Computed values

Compound, Space group, System, Functional, Remark, Result, expt.
trigonal Zr₈C₇Sb₂, P3̄m1, -, r2SCAN, -, crystallographic density Dx 6.57 g/cm³; energy relative to competing phases 15 meV atom⁻¹; E_coh 7.04 eV/atom; N(EF) 0.18 per eV per atom, -
trigonal Sc₂TiFe₅Co, P3̄m1, -, r2SCAN, -, volume 14.1 A^3/atom, -
monoclinic GdSn₂₂SbO₄₈, Cm, -, r2SCAN, -, crystallographic density Dx 6.91 g/cm³; energy relative to competing phases 21 meV atom⁻¹; E_coh 4.89 eV/atom, -
Zn5BeGa2Al10O24, C2, carriers: electrons, HSE06, -, smallest HSE06 direct gap between the first and second conduction bands near the band edge (up to 5 eV) 1.49 eV, -
monoclinic Li₄Ca₃Ge₂N₆, C2/m, -, r2SCAN+rVV10, -, volume 11.6 A^3/atom, -
trigonal SnS₂, P3̄1c, -, r2SCAN+rVV10, -, ΔHf -0.51 eV/atom, "SnS2 (P-3m1): formation enthalpy -40 kcal/mol, or -0.578 eV/atom (298 K)"
Dy2O3, P-3m1, -, "a search for hops corrected in HSE06 (with a learned potential, which alone relaxed some or all structures)", here with no correction for the supercell's size, "Em (Cu_i, lowest-barrier path, HSE06) 0.68 eV", -
rhombohedral Sr₈O₇(O₂), R3̄m, -, HSE06, -, calculated band gap Eg 4.65 eV, -
trigonal Tb₄Zr₂N₅, P3m1, -, r2SCAN, -, ΔHf -1.76 eV/atom, -
monoclinic Lu₂I₂Cl, C2/m, (4 0 1̄) surface plane, r2SCAN+rVV10, -, surface energy per unit area 0.10 J/m2, -
rhombohedral KNa₃Li₂Sb₂, R3̄m, -, r2SCAN+rVV10, -, crystallographic density Dx 3.16 g/cm³; energy relative to competing phases 39 meV atom⁻¹; E_coh 2.25 eV/atom, -
monoclinic LaTaO₄, P2/c, -, r2SCAN, without LO-TO splitting, highest Γ-point phonon frequency 788 cm-1, "LaTaO4 (P21/c): highest zone-centre phonon 832 cm⁻¹ (polycrystal, 97.5% dense, infrared reflectivity fit)"
tetragonal Li₂CuSbSe₄, I4̄2m, -, PBEsol, -, shear modulus μ 13 GPa; E-modulus 35 GPa, -
monoclinic Ba₄Pu₂HfO₁₀, P2₁/c, -, HSE06, -, calculated direct gap Eg^dir 2.70 eV; calculated band gap with SOC 2.55 eV, -
orthorhombic MnCu₅Sn₂, Amm2, -, r2SCAN, -, magnetization M 0.00 μ_B/atom, -
Rb2Ce2Ti3O10, Cmce, -, HSE06, -, ΔHf -3.14 eV/atom, -